First-principles data

MoWO6 (Cmm2) by PET-OMAD-S (machine-learned potential) -> volume 14.0 Å³ per atom
lanthanum silver oxysulfide (P3m1) by DFT (PBE) -> formation energy -1.73 eV per atom
Ba2SnTiO6 (P4/mmm) by PET-OMat-S (machine-learned potential) -> volume 13.9 Å³ per atom
Ni9Pt2Fe (P4/mmm), +1% biaxial strain in the (110) plane by DFT (PBE) -> density of states within about 0.4 eV of the Fermi level 1.224 states/eV per atom, spin polarisation near the Fermi level -55.37 %, largest spin moment on one atom 2.828 μB
B2NP (R3m) by DFT (PBEsol) -> bulk modulus 222 GPa
GaTlSSe (P-6m2), -1% uniaxial strain along [1-100] by PBE+D3(BJ) -> lattice constant a 3.861 Å, lattice constant c 15.92 Å, density 6.184 g/cm³, mean distance to the nearest neighbour 2.530 Å, shortest distance from Se to its first shell of neighbours 2.499 Å, longest distance from Se to its first shell of neighbours 2.507 Å
PtCd2 (Fm-3m) by DFT (PBE) -> density 10.45 g/cm³, mean distance to the nearest neighbour 2.788 Å, lattice constant a 6.439 Å, mean distance from the Cd site to its 4 nearest neighbours 2.788 Å
ZnHgCdS3 (P3m1), -3.6% biaxial strain in the (0001) plane by DFT (PBEsol) -> lattice constant a 3.871 Å, lattice constant c 10.23 Å, density 5.938 g/cm³, mean distance to the nearest neighbour 2.396 Å, shortest distance from Cd to its first shell of neighbours 2.480 Å, longest distance from Cd to its first shell of neighbours 2.498 Å
Pt8MoHf (P-1), +2.4% uniaxial strain along [001], other dimensions held by vdW-DF -> density of states within about 0.2 eV of the Fermi level 1.101 states/eV per atom, energy relative to the unstrained cell 9.015 meV/atom, uniaxial stress, positive in tension 7.035 GPa
TiZrCa2O6 (Pmm2) by DFT (PBEsol) (remark: doubtful) -> mean electron effective mass 0.96 electron masses
Sn2Pd3Ni3 (Pmm2) by MACE-MPA-0 (machine-learned potential) -> bulk modulus 147 GPa
Sn3Si5 (Cmm2), -1% uniaxial strain along [100] by PET-OMat-S (machine-learned potential) -> volume 25.5 Å³ per atom
PtNbSSe3 (P3m1) by PBE+D3(BJ) -> volume 20.4 Å³ per atom
CuAu-I ordered InGaAs2 (P-4m2) by PET-OMat-S (machine-learned potential) -> volume 26.7 Å³ per atom
Zn3MnSeTe3 (Amm2), at 2 GPa by DFT-LDA -> largest spin moment on one atom 4.096 μB
B2 ZnAu by DFT-LDA -> formation energy -0.22 eV per atom [experiment: formation enthalpy -46.1 kJ/mol (298 K)]
NiNd2O4 (I4/mmm), at 9 GPa by DFT (PBE) (remark: not the ground state) -> net magnetic moment 0.98 μB per atom
MoSSe, two-dimensional (2D) nanosheet by HSE06@PBE -> calculated smallest direct gap 2.011 eV
Si3C2Ge (Imm2), -1.6% uniaxial strain along [100] by revPBE -> density of states within about 0.2 eV of the Fermi level 0.129 states/eV per atom
titanium aluminum carbide 312 MAX phase by r2SCAN meta-GGA -> volume 12.7 Å³ per atom
hexagonal-diamond germanium, +0.5% uniaxial strain along [11-20] by PET-MAD-S 1.6 (machine-learned potential) (remark: without LO-TO splitting) -> highest zone-center phonon frequency 290 cm⁻¹ [experiment: unstrained Ge (4-layer polytype, P63/mmc): highest zone-centre phonon 299 cm⁻¹ (powder, Raman)]
CdSn5O6 (Pmm2), -4.5% biaxial strain in the (001) plane by DFT-LDA -> volume 15.5 Å³ per atom
Si5GeP8 (Pm) by DFT (PBE) -> formation energy 0.03 eV per atom
Ge3Si3N8 (R3), +1% uniaxial strain along [0001] by HSE06@PBE -> calculated smallest direct gap 4.356 eV